Calculated properties

tetragonal Au$_{2}$NiPd$_{3}$ (P4/mmm); vdW-DF-cx; magnetic moment: 0.22 μB/atom
VFeCoGe (P4mm); BLYP+SOC; magnetic moment: 0.50 μB/atom [measured: VFeCoGe (alloy, Im-3m): saturation moment per atom = 0.4481 μB (100 K, magnetization isotherm to 3 T)]
hexagonal Br$_{3}$RbTi (P6$_{3}$/mmc), (11$\bar{2}$0) plane strained biaxially by -2.4%; r2SCAN meta-GGA (remark: doubtful: the k-mesh, or the interpolation on it, may be too coarse); magnetic moment: 0.28 μB/atom
tetragonal FeMnS$_{2}$ (P$\bar{4}$m2), (001) plane strained biaxially by -1%; TM (remark: not the ground state; doubtful); magnetic moment: 0.25 μB/atom
hexagonal CeFe2Al3 (P6/mmm); DFT-LDA; magnetic moment: 0.00 μB/atom
orthorhombic Al$_{6}$Co$_{8}$InSi (Fmmm), opposite spins on successive (010) layers; r2SCAN meta-GGA; magnetic moment: 0.00 μB/atom
rhombohedral F$_{6}$GeK$_{2}$Mn (R$\bar{3}$), ↑↑↓; mBEEF; magnetic moment: 0.17 μB/atom
NpPd3 (Pm-3m); DFT-LDA; magnetic moment: 0.00 μB/atom